Simulation summary

According to r²SCANh, Ca₃N₂ (calcium nitride) in Ia-3 has a volume of 19 A^3/atom.
At the r2SCAN level, Sr3NiPt5 in Imma shows a volume of 19 A^3/atom.
According to r2SCAN, WB₆ (tungsten boride) in R-3c has a volume of 8 A^3/atom.
According to r²SCAN+rVV10, intermetallic CoZn₂In in Pmmn has a volume of 15 A^3/atom.
According to r2SCAN, Li₂AgF₆ (lithium silver fluoride) in P2₁/c has a volume of 12 A^3/atom.
According to r2SCAN, TaRu₁₆Si₁₅ (tantalum ruthenium silicide) in Fm-3m has a volume of 13 A^3/atom.
At the r2SCAN level, Au shows a volume of 18 A^3/atom. As measured, it has a volume of 16.88 Å³/atom (293 K, diffraction).
According to r²SCAN+rVV10, BBiCrPTe₆ in P1 has a volume of 29 A^3/atom.
At the r²SCAN+rVV10 level, TiSeF8 in I-4 shows a volume of 15 A^3/atom.
According to r²SCAN+rVV10, At₄K₃Tl in P6₃/mmc has a volume of 57 A^3/atom.
At the r²SCAN+rVV10 level, Cs4SnTe4 in P-43m shows a volume of 49 A^3/atom.
According to PBEsol, FeLaN₃SiSrTi in P4/nmm has a volume of 15 A^3/atom.
According to r2SCAN, ZnGa2SiO6 in P42/nmc has a volume of 10 A^3/atom.
According to r²SCAN+rVV10, Hf3S5 in C2/c has a volume of 21 A^3/atom.
At the r²SCAN+U level, Li₂Ni₅MnO₈ (lithium nickel manganese oxide) in Cmcm shows a volume of 9 A^3/atom.
At the r2SCAN level, CaY₂HfSe₆ (calcium yttrium hafnium selenide) in C2/c shows a volume of 29 A^3/atom.
According to r2SCAN, intermetallic Ca₃RuCu₂ in P2₁/m has a volume of 25 A^3/atom.
According to r²SCAN+rVV10, PtIrBr₇ (platinum iridium bromide) in C222₁ has a volume of 26 A^3/atom.
According to r²SCAN+rVV10, AgHgBr₃ (silver mercury bromide) in Pmn2₁ has a volume of 28 A^3/atom.
According to HSE06, SrNi₄O₈ (strontium nickel oxide) in R-3m has a volume of 13 A^3/atom.
At the r2SCAN level, intermetallic YFe₃Al₂ in P6/mmm shows a volume of 16 A^3/atom.
At the r2SCAN level, intermetallic Mg₃Co₂Ru in P-3m1 (spin-unpolarized) shows a volume of 14 A^3/atom.
According to r2SCAN, Ti3B2 in C2/m has a volume of 12 A^3/atom.
According to r2SCAN, ZnPtO₂ (zinc platinum oxide) in R-3m has a volume of 11 A^3/atom.